Calculations on C15 Ni2Sc with r2SCAN+D3 yield a Sc spin moment of 0.00 μ_B and a Ni spin moment of 0.00 μ_B. With r2SCAN+D3, we obtain for cubic Laves phase Co2Sc a Sc spin moment of 0.42 μ_B and a Co spin moment of 1.50 μ_B. Calculations on hexagonal InSc3 with r2SCAN+D4 yield a Sc spin moment of 0.46 μ_B. In experiments on it, the ordered moment is 0.045 μB (for Sc, zero-field magnetization extrapolated to T = 0). Calculations on hcp Sc (P63/mmc) with PBE yield a Sc spin moment of 0.00 μ_B.